formula & symmetry & case & theory & remark & result & experimental value \\
\hline
Sc$_4$C$_2$F$_3$ & - & ultrathin sheet & r2SCAN meta-GGA & - & N(E) within ~0.4 eV of E$_F$ 0.288 states/eV per atom & - \\
InRuZrSc & P4mm & (110) facet, film 4.5 angstroms in thickness & DFT (PBEsol) & - & surface energy 1.52 J/m² & - \\
NiNb$_3$ & Pm-3n & neutral Nb-on-Ni antisite, 32-atom simulation cell & HSEsol & - & N(E) within ~0.4 eV of E$_F$ 0.759 states/eV per atom & - \\
Sn$_3$Ga$_3$Au$_4$ & P3m1 & neutral Au-on-Sn antisite (site 1 of 3), 40-atom supercell, elemental reference states & DFT (PBEsol) & doubtful & formation energy 0.47 eV & - \\
gamma′-Co$_3$Ta & - & substitutional Fe impurity at the Ta site, 1 in every 8 substituted & DFT (PBEsol) & - & ΔE$_{sub}$ 2.03 eV & - \\
BaSbH & P1 & substitutional Si impurity at the Sb site (7-fold site), 1 in every 12 substituted & DFT (PBEsol) & doubtful & total spin moment m$_s$ of the cell 0.493 μ_B; maximum atom-resolved spin moment 0.134 μ_B & - \\
YGeS & I4/mmm & (100) facet, film 3.7 angstroms in thickness & HSE06 hybrid DFT & doubtful: it includes the strain energy of another functional's geometry & surface energy 0.81 J/m² & - \\
Cu$_2$Mg & P6$_3$/mmc & - & PET-OMat-S (machine-learned potential) & - & cell volume per atom 14.4 Å^3/atom & Cu2Mg (Fd-3m): volume 14.42 Å³/atom (diffraction) \\
Zn$_6$SiGe$_2$O$_{12}$ & P1 & - & DFT (PBEsol) & - & formation energy from the elements -1.76 eV per atom & - \\
Ga$_4$In$_3$P$_4$As$_3$ & R3m & - & DFT-LDA & - & computed gap between the highest occupied and lowest unoccupied levels 0.000 eV & - \\
CoYGe$_2$ & Cmcm & - & PET-OMat-S (machine-learned potential) & - & formation energy from the elements -0.65 eV per atom & - \\
Ga$_4$BAs$_4$Sb & R3m & neutral As vacancy (site 1 of 4), 40-atom supercell, elemental reference states & HSE06 hybrid DFT & doubtful: it includes the strain energy of another functional's geometry & formation energy 1.71 eV & - \\
RhTiAs & - & (110)-cut slab, ~8 Å thick, indexed on the ordered crystal's axes, outermost As replaced by Bi & DFT (PBEsol) & - & N(E) within ~0.2 eV of E$_F$ 0.504 states/eV per atom & - \\
Ti4Nb4Zn & I4/mmm & (100) surface, 9.4 Å film & HSE06 hybrid DFT & doubtful: it includes the strain energy of another functional's geometry & surface energy 2.13 J/m² & - \\
BiAgSr$_2$ & Fm-3m & - & PBEsol+D3(BJ) & - & bulk modulus B$_0$ 42 GPa & - \\
IrRuLa$_4$ & Cmmm & (100) facet, film 14.1 angstroms in thickness & r2SCAN meta-GGA & - & WF 2.62 eV & - \\
Zr$_4$HfInN$_4$ & Cm & - & r2SCAN meta-GGA & - & formation energy from the elements -1.05 eV per atom & - \\
ordered Al$_{0.5}$In$_{0.5}$Br$_3$ & C2 & - & r2SCAN+D3(BJ) & - & cell volume per atom 29.2 Å^3/atom & - \\
pilsenite (Bi$_4$Te$_3$) & R-3m & substitutional Au impurity at the Bi site (6-fold site), 1 in every 16 substituted & DFT (PBEsol) & - & ΔE$_{sub}$ 1.11 eV & - \\
9R-BaGeO$_3$ & R-3m & - & DFT (PBEsol) & - & elastic Debye temperature θ$_D$ 457.2 K & - \\
Al$_2$B$_3$P$_4$As & R3m & - & r2SCAN meta-GGA & - & cell volume per atom 15.5 Å^3/atom & - \\
ZrNbSn & I4/mmm & (100) surface, 8.0 Å film & r2SCAN meta-GGA & - & mean nearest-neighbour distance 2.868 Å; film thickness measured between the outermost atomic centers 6.792 Å; separation of the closest pair of atoms 2.738 Å & - \\
Rb2SiH5F & I4mm & (100) surface, 8.6 Å film & DFT-LDA & - & valence band maximum below the vacuum level 4.37 eV & - \\
SbTeSe & C2/m & (100) facet, film 12.5 angstroms in thickness & DFT (PBEsol) & - & computed band-gap energy 0.00 eV & - \\